With r²SCAN, we obtain for La2MgGa6 (#164) an average volume per atom of 21.2 Å³/atom.
Calculations on K2TcF6 (#164) with r²SCAN yield an average volume per atom of 14.8 Å³/atom. In the lab, it shows a volume of 14.91 Å³/atom (213 K, diffraction).
Calculations on BiMgO2F (#99) with r²SCAN yield an average volume per atom of 14.2 Å³/atom.
With r²SCAN, we obtain for ZnGa4Sn (#12) an average volume per atom of 20.0 Å³/atom.
Calculations on AgZn3 (#187) with r²SCAN yield an average volume per atom of 15.0 Å³/atom.
Calculations on Nb2Fe3Sn (#194) with r²SCAN yield an average volume per atom of 15.2 Å³/atom.
With r²SCAN, we obtain for Tl4Pa3NbO12 (#229) an average volume per atom of 15.9 Å³/atom.
With r²SCAN, we obtain for Rb4CuZn3F12 (#139) an average volume per atom of 13.9 Å³/atom.